Q: What does DFT-HSE06 give for IrPdO4 [Cmmm, #65] ((001) in-plane biaxial strain of +1.5%)?
A: The average volume per atom is 10.7 Å^3/atom.

Task: estimate the DFT-HSE06 result for In3AlBi4 [Pm, #6].
Answer: average volume per atom 36.7 Å^3/atom

Task: estimate the DFT-r2SCAN result for Ag5Al [P4/mmm, #123] (+0.75% axial strain in the [100] direction).
Answer: average volume per atom 16.9 Å^3/atom

Q: What does SevenNet-l3i5 (machine-learned potential) give for MgY2ScN [P4/mmm, #123]?
A: The average volume per atom is 21.7 Å^3/atom.

Q: What does HSE06+D3(BJ) give for vulcanite CuTe?
A: The average volume per atom is 20.4 Å^3/atom.
Measurements on it find a volume of 21.37 Å³/atom (diffraction).

Task: estimate the HSE12s result for Fe4CoNi [P2/m, #10] (remark: doubtful).
Answer: average volume per atom 12.5 Å^3/atom

Task: estimate the DFT-PBEsol result for YRh2GaBC [Fmm2].
Answer: average volume per atom 14.3 Å^3/atom

Q: What does SCAN give for SiTe2 [Fd-3m, #227]?
A: The average volume per atom is 27.1 Å^3/atom.

Q: What does PBEsol+D3(BJ) give for InGaPSb [Pmm2, #25] (+3% axial strain in the [100] direction)?
A: The average volume per atom is 26.2 Å^3/atom.

Q: What does AM05 give for InAl3As2Sb2 [R3m]?
A: The average volume per atom is 27.5 Å^3/atom.

Q: What does DFT-r2SCAN give for Mn2FeIn [F-43m, #216] (remark: not the ground state; doubtful)?
A: The average volume per atom is 15.7 Å^3/atom.

Task: estimate the DFT (LDA) result for Ca2MgPd2 [Immm] (+0.8% biaxial strain in the (001) plane).
Answer: average volume per atom 21.3 Å^3/atom

Task: estimate the DFT-r2SCAN result for LaFe2Ge2 [I4/mmm, #139] (+0.8% axial strain in the [100] direction).
Answer: average volume per atom 17.2 Å^3/atom

Task: estimate the DFT-r2SCAN result for YZrZnCd [I4/mmm, #139].
Answer: average volume per atom 22.1 Å^3/atom

Task: estimate the DFT-r2SCAN result for La2Ni2AsSb [Amm2, #38].
Answer: average volume per atom 22.2 Å^3/atom

Task: estimate the DFT-r2SCAN result for Cu2InFeSe4 [I-42m, #121].
Answer: average volume per atom 22.9 Å^3/atom

Task: estimate the MACE-MPA-0 (machine-learned potential) result for Lu2AlSn3O6 [C2/m, #12].
Answer: average volume per atom 15.1 Å^3/atom

Task: estimate the DFT-PBEsol result for NaLiAg2HfS4 [P-42m, #111].
Answer: average volume per atom 24.0 Å^3/atom

Q: What does DFT-r2SCAN give for Zn4S2SeTe [Pm, #6]?
A: The average volume per atom is 22.5 Å^3/atom.

Q: What does r²SCAN+D3(BJ) give for AlGa3Se2S2 [Pm, #6]?
A: The average volume per atom is 23.2 Å^3/atom.

Task: estimate the DFT-r2SCAN result for V5Ru [Cmmm].
Answer: average volume per atom 13.1 Å^3/atom

Q: What does EAM (force field) give for WPt5 [P-62m, #189] (under an applied pressure of 4.5 GPa)?
A: The average volume per atom is 15.4 Å^3/atom.

Q: What does DFT-HSE06 give for Sr2CuO3 [Immm, #71] ((010) in-plane biaxial strain of -2%)?
A: The average volume per atom is 14.1 Å^3/atom.
As measured, unstrained Sr2CuO3 (Immm) has a volume of 14.54 Å³/atom (diffraction).

Q: What does SCAN give for Cr3Al [Pm-3n, #223]?
A: The average volume per atom is 11.6 Å^3/atom.

Q: What does DFT-HSE06 give for SrCuNiZn2 [Cmcm, #63]?
A: The average volume per atom is 18.8 Å^3/atom.

Task: estimate the SevenNet-l3i5 (machine-learned potential) result for MgCdPb2N4 [I-4, #82].
Answer: average volume per atom 16.6 Å^3/atom

Q: What does PBEsol+D3(BJ) give for KHClI [Pm] (at 8 GPa)?
A: The average volume per atom is 21.0 Å^3/atom.

Task: estimate the r²SCAN+rVV10+SOC result for ZrSn2S2Se4 [C2/m].
Answer: average volume per atom 25.3 Å^3/atom

Task: estimate the PBEsol+D3(BJ) result for NaH2N [P-421m, #113].
Answer: average volume per atom 8.7 Å^3/atom
As measured, NaH2N (Fddd) has a volume of 11.79 Å³/atom (diffraction).

Q: What does PET-OMat-S (machine-learned potential) give for BaSrCaFeO5 [Imm2]?
A: The average volume per atom is 14.7 Å^3/atom.

Task: estimate the DFT-PBEsol result for AlAu [P-6m2, #187] (superlattice with a 1 + 1 repeat).
Answer: average volume per atom 16.9 Å^3/atom

Q: What does PET-OMat-S (machine-learned potential) give for Y3PdZn3Si2 [P-62m, #189]?
A: The average volume per atom is 19.4 Å^3/atom.